First-principles data

crystal  space group  case  method  remark  highest phonon wavenumber at q = 0 (without LO–TO splitting) [cm^-1]  experimental value
Ni₂Pt₇Co₃Fe₂  P4mm  -  SevenNet-0 (machine-learned potential)  without LO-TO splitting  273  -
Lu2Y  R-3m  -  PET-MAD-S 1.6 (machine-learned potential)  without LO-TO splitting  109  -
Ga₂Y  P6/mmm  -1.5% [0001] uniaxial strain  MACE-MPA-0 (machine-learned potential)  without LO-TO splitting  253  -
Al₂AsSb  R3m  under biaxial strain of -1.5% in the (0001) plane  PBE+D3  without LO-TO splitting  362  -
WSnO₅  Pmc2₁  +1% [001] uniaxial strain  PBEsol  without LO-TO splitting  1016  -
InAlAsSb  Pmm2  -  vdW-DF-cx  without LO-TO splitting  327  -
YNaS₂  R3̄m  -  PBE  without LO-TO splitting  268  highest zone-centre phonon 279 cm⁻¹ (powder, Raman)
HfGeO4  Cmmm  -  BLYP  without LO-TO splitting  757  -